When iron trigallide (P4<sub>2</sub>/mnm) is calculated with DFT-PBEsol, the cell volume per atom is 15 Å³/atom. Measurements on it find a volume of 16.07 Å³/atom (diffraction). We ran DFT-r2SCAN on platinum monosilicide (P2<sub>1</sub>3) and found that its cell volume per atom is 15 Å³/atom. Measurements on PtSi (Pnma) find a volume of 14.79 Å³/atom (diffraction). We ran DFT-r2SCAN on WTiSiGe (Pmm2) and found that its cell volume per atom is 15 Å³/atom. We ran DFT-PBE on Hf<sub>2</sub>Ta<sub>2</sub>NbC<sub>5</sub> (R-3m) (+2% biaxial strain in the (0001) plane) and found that its cell volume per atom is 12 Å³/atom.